gallium nickel antimonide (Ga7NiSb8) in Fmm2, near pair by PET-OMat-S+D3(BJ) (machine-learned potential) -> interaction energy of the pair (negative for attraction) 0.013 eV
Ca2Ta2O7 in Fd-3m, Au substituting for Ta, 1 in 8 by r2SCAN -> lattice constant a 10.41 Å, mean distance from the doped site to its 6 nearest neighbours 1.988 Å, change in volume per atom -0.507 %
Sr3Ir4Ga4 intermetallic in I-42m, Ge_Ga, site fraction 1/12 by r2SCAN -> lattice constant a 7.747 Å, lattice constant c 7.747 Å, mean distance from the doped site to its 4 nearest neighbours 2.492 Å, change in volume per atom -0.145 %
Mg2LaZn3 intermetallic in P6/mmm, Cu_Mg, site fraction 1/12 by vdW-DF2 -> density of states within about 0.4 eV of the Fermi level 0.557 states/eV per atom
scheelite LuVO4, Pb_V, site fraction 1/4 by HSE06 -> calculated widest gap near the Fermi level 3.363 eV, calculated gap between filled and empty levels 0.041 eV, net spin moment of the cell 0.998 μB, largest spin moment on one atom 0.265 μB [experimental value: undoped LuVO4 (I41/amd): band gap 3.76 eV (optical absorption)]
stannite-type Cu2HgSnSe4, Si_Sn, site fraction 1/5 by LDA (remark: doubtful: it includes the strain energy of another functional's geometry) -> substitution energy -0.14 eV
Cu2SnBr6 in R-3, sheet, 3 layers by HISS -> calculated smallest direct gap 2.172 eV
YbCo2 in Fd-3m, neutral Co-on-Yb antisite, 24-atom cell, Co-rich by MACE-MPA-0 (machine-learned potential) -> defect formation energy 0.56 eV